First-principles data

DFT-HSE06 gives B23C18N23 (Cm) a calculated Eg (direct) of 1.41 eV.

DFT-HSE06 gives NaGdAg3Ir3(SO4)8 (C2) a calculated Eg (direct) of 3.38 eV.

DFT-HSE06 gives Gd4Ti3O12 (P2_1/c) a calculated Eg (direct) of 4.19 eV.

DFT-HSE06 gives tetragonal BaSnF4 a calculated Eg (direct) of 4.52 eV.

DFT-HSE06 gives SrThO3 (R3c) a calculated Eg (direct) of 5.22 eV.

DFT-HSE06 gives La3NiGeS7 (P1) a calculated Eg (direct) of 2.27 eV.

DFT-r2SCAN predicts that La3Bi2Ga3O12 (Ia-3d) has a calculated Eg (direct) of 2.40 eV.

DFT-HSE06 gives W3TeSe5 (R3m) a calculated Eg (direct) of 1.45 eV and a calculated band gap with SOC of 1.12 eV.

r²SCANh gives Li2MgHf2N4 (R-3m) a calculated Eg (direct) of 3.55 eV, a calculated band gap with SOC of 2.52 eV, a theoretical density of 7.98 g/cm^3 and an energy above the convex hull of competing phases of 9 meV per atom.

DFT-r2SCAN predicts that SrSiN2 (P2_1/c) has a calculated Eg (direct) of 3.52 eV. In the lab, it shows an optical gap of 4.2 eV (roughly, at an unstated temperature).

DFT-r2SCAN gives Ag2In7Ga3S16 (R3m) a calculated Eg (direct) of 0.10 eV.

DFT-HSE06 predicts that Fr2ZnO2 (I4/mmm) has a calculated Eg (direct) of 3.08 eV.

DFT-HSE06 predicts that CuVMo3S8 (R3m) has a calculated Eg (direct) of 0.45 eV.

r²SCAN+rVV10 gives Cs2NaCaH5 (I4mm) a calculated Eg (direct) of 2.10 eV.

DFT-HSE06 predicts that magnesite (MgCO3) has a calculated Eg (direct) of 7.69 eV.

DFT-r2SCAN predicts that NaLiMg2Sb2O8 (I-4) has a calculated Eg (direct) of 3.13 eV.